Calculated properties

formula  symmetry  case  theory  volume per atom [Å³/atom]  observed
SnSi5C6  Cm  -2% biaxial strain in the (001) plane  SevenNet-l3i5 (machine-learned potential)  11.0  -
MgBi2SnO6  R3  -  AM05  13.6  -
ScGa2AlN4  P-42m  -  SevenNet-0 (machine-learned potential)  12.1  -
HfCoGa5  P4/mmm  -  PBE  16.2  -
Ag2GaAlS4  Ama2  -  PBE  22.2  -
Ni2InSb  P2_1  -  r2SCAN  16.3  -
CoCuGa6  P-6m2  -  PBEsol  15.2  -
Pb2SSe  R-3m  +3% biaxial strain in the (11-20) plane  PBE  29.6  -
CuTaS3  Pnma  +1.2% biaxial strain in the (001) plane  PET-OMat-S+D3(BJ) (machine-learned potential)  19.2  unstrained CuTaS3 (Pnma): volume = 19.80 Å³/atom (diffraction)
HgSnS3  R-3  -  PBE+D3(BJ)  22.6  -
Ga5Te3S2  I4/mmm  at 2 GPa  PBE+D3(BJ)  21.5  -
ordered AlP0.5As0.5  P-4m2  -  r2SCAN  21.6  -
ordered GaP0.5As0.5  Cm  -  LDA  21.2  -
PtPdSe4  P2_1/c  -2% biaxial strain in the (010) plane  PBEsol  21.1  -
WMoS2Se2  P-6m2  +1.5% biaxial strain in the (0001) plane  PBE+D3(BJ)  19.0  -
Na2TlIn  F-43m  -  PBE  27.1  -
HfAu2  I4/mmm  -  MACE-MPA-0 (machine-learned potential)  18.7  -
GeSi3O8  C2  -  rigid-ion Morse (force field)  14.5  -
Cr2Nb2C3  I4/mmm  -  PET-OMat-S (machine-learned potential)  11.2  -
TaCrP8  C2  +2% biaxial strain in the (001) plane  PET-OMat-S (machine-learned potential)  16.5  -
In  Im-3m  -  LAK  29.5  In (I4/mmm): volume = 25.49 Å³/atom (diffraction)
TiW2NbO8  P2/m  +1% biaxial strain in the (010) plane  PBEsol  11.2  -
NaCl-type CuO  -  at 12 GPa  r2SCAN  8.7  CuO (C2/c) at ambient pressure: volume = 10.11 Å³/atom (diffraction)
In2AlAsSb2  P3m1  +1.6% biaxial strain in the (0001) plane  PBEsol  31.3  -